Computed values

Compound & Symmetry & Case & Theory & Remark & Result & experimental value \\
\hline
HfV$_{2}$P & Cmcm, orthorhombic & - & r²SCAN & - & density of states within about 0.4 eV of the Fermi level 0.506 states/eV per atom & - \\
Sc$_{4}$RhNi$_{2}$ & R$\bar{3}$m, rhombohedral & neutral vacant scandium site (11-fold site), periodic cell with 28 atoms & GGA-PBEsol & - & density of states within about 0.4 eV of the Fermi level 0.676 states/eV per atom & - \\
ZrTi3NbN5 & R3m & neutral Nb-on-Ti antisite (site 1 of 3), 40-atom cell, from the pure elements & r²SCAN & doubtful: the cells may differ in a second way, such as a distortion that only some of them made, so their differences needn't come from the stated change & formation energy 1.47 eV & - \\
Ru$_{2}$Co$_{2}$NiAl$_{5}$(010) slab & Amm2, orthorhombic & 6.1 Å slab & r²SCAN & - & mean distance to the nearest neighbour 2.493 Å; distance between the film's outermost nuclei 4.162 Å; shortest distance between two atoms 2.429 Å & - \\
KSO4 & P-1 & - & GGA-PBEsol & - & volume 15.5 Å³ per atom & volume = 14.60 Å³/atom (diffraction) \\
Au$_{2}$AgZn(110) slab & P4/mmm, tetragonal & 4.2 Å slab & r²SCAN & doubtful & density of states within about 0.2 eV of the Fermi level 0.203 states/eV per atom & - \\
OsIn$_{3}$ & P4$_{2}$/mnm, tetragonal & - & HSE & - & median energy of the optical transitions 3.596 eV & - \\
Gd$_{3}$AlO$_{6}$ & Cmc2$_{1}$, orthorhombic & neutral vacant aluminum site, periodic cell with 40 atoms & PBE0 & doubtful & calculated widest gap near the Fermi level 3.534 eV; calculated gap between filled and empty levels 0.154 eV; net spin moment of the cell 81 μB; largest spin moment on one atom 6.929 μB & - \\
Mg$_{2}$La$_{3}$In & C2/m, monoclinic & thallium substituting for indium, 1 out of 4 & r²SCAN+SOC & doubtful: it includes the strain energy of another functional's geometry & substitution energy 0.12 eV & - \\
Cs$_{3}$RbBr$_{4}$ & I4/mmm, tetragonal & barium substituting for rubidium, 1 out of 5 & HSE & doubtful & substitution energy 0.79 eV & - \\
Zn$_{3}$Cd$_{3}$Sn$_{5}$GeAs$_{12}$ & P1, triclinic & - & r²SCAN & - & energy of mixing from ZnCdGe2As4 and ZnCdSn2As4 in the P1 structure 4.405 meV/atom & - \\
In$_{7}$AlP$_{7}$As & Pm, monoclinic & neutral vacant phosphorus site (site 3 of 7), 32-atom cell, μ$_{i}$ = μ$_{i}$(pure element) & r²SCAN & - & formation energy 2.88 eV & - \\
LaAuIn(010) slab & Pnma, orthorhombic & 9.6 Å slab & AM05 & doubtful: the gap is so narrow that the bands may be crossed or inverted & calculated smallest direct gap 0.060 eV & - \\
GaAlS$_{3}$ & Cmc2$_{1}$, orthorhombic & neutral vacant sulfur site (next to 3 Al and 1 Ga), periodic cell with 30 atoms & LDA & - & calculated widest gap near the Fermi level 2.082 eV; calculated gap between filled and empty levels 2.082 eV & - \\
ZrNb$_{2}$Te$_{6}$ & C2/m, monoclinic & freestanding sheet, 1-layer & HSEsol & doubtful: the cells may differ in a second way, such as a distortion that only some of them made, so their differences needn't come from the stated change & density of states within about 0.2 eV of the Fermi level 0.567 states/eV per atom & - \\
Y$_{2}$PtAl & P4/mmm, tetragonal & neutral platinum-on-aluminum antisite defect, 32-atom cell, μ$_{i}$ = μ$_{i}$(pure element) & HSE & doubtful: it includes the strain energy of another functional's geometry & formation energy -1.49 eV & - \\
GaPO$_{2}$S$_{2}$ & P1, triclinic & arsenic substituting for phosphorus, 1 out of 6 & BLYP+D3(BJ) & - & calculated widest gap near the Fermi level 2.506 eV; calculated gap between filled and empty levels 2.506 eV & - \\
SrAl & Cmcm & neutral Al vacancy (4-fold site), 32-atom cell & HSE & - & density of states within about 0.4 eV of the Fermi level 0.576 states/eV per atom & - \\
Cd3Hg2Te5 & Cm & S substituting for Te (next to 4 Cd), 1 in 15 & LDA & doubtful: it includes the strain energy of another functional's geometry & substitution energy -0.42 eV & - \\
SrCd$_{2}$Ge$_{2}$ & I4/mmm, tetragonal & antimony substituting for germanium, 1 out of 10 & PET-OMAD-S (machine-learned potential) & - & substitution energy 0.07 eV & - \\
Ti$_{2}$RuCoSi$_{2}$(010) slab & Pmn2$_{1}$, orthorhombic & 12.2 Å slab & HISS & doubtful: it includes the strain energy of another functional's geometry & surface energy 3.00 J/m² & - \\
AuAgSn$_{2}$(010) slab & P2$_{1}$/m, monoclinic & 6.5 Å slab & GGA-PBEsol & - & mean distance to the nearest neighbour 2.820 Å; distance between the film's outermost nuclei 4.716 Å; shortest distance between two atoms 2.738 Å & - \\
HfZrPtTe6 & P3m1 & neutral Te vacancy (site 2 of 6), 36-atom cell, from the pure elements & r²SCAN & doubtful: it includes the strain energy of another functional's geometry & formation energy 3.35 eV & - \\
RbKCdO2 & I4mm & (110) surface, 11.3 Å film & HSE & - & calculated band gap 3.02 eV & - \\
Ta$_{2}$Fe$_{3}$Co(10$\bar{1}$0) slab & P6$_{3}$/mmc, hexagonal & 12.2 Å slab & HSE03 & - & calculated band gap 0.00 eV & - \\
Zr$_{4}$Ag(110) slab & I4/m, tetragonal & 5.0 Å slab & TM & - & work function 3.40 eV & - \\
Cu$_{3}$Sn(100) slab & I4/mmm, tetragonal & 7.7 Å slab & GGA-PBEsol & doubtful & density of states within about 0.2 eV of the Fermi level 0.426 states/eV per atom & - \\
TaNb$_{3}$B$_{4}$ & Pm$\bar{3}$m, cubic & - & WC & doubtful: it includes the strain energy of another functional's geometry & formation energy -0.64 eV per atom & - \\
VSnPt2Se8 & C2/m & sheet, 1 layer & rVV10 & - & cleavage energy 0.53 J/m² & - \\
Fe2GaSi & P4/mmm & Al substituting for Fe, 1 in 16 & GGA-PBEsol & - & lattice constant a 2.781 Å; lattice constant c 5.718 Å; mean distance from the doped site to its 14 nearest neighbours 2.629 Å; change in volume per atom 1.857 % & - \\
NiCuAl2 & Fm-3m & (110) surface, 10.3 Å film & r²SCAN & - & mean distance to the nearest neighbour 2.474 Å; distance between the film's outermost nuclei 8.360 Å; shortest distance between two atoms 2.406 Å & - \\
WAlO4 & C2/m & Ta substituting for Al, 16.7% Ta & DD-r²SCANH & - & calculated widest gap near the Fermi level 1.909 eV; calculated gap between filled and empty levels 0.000 eV & - \\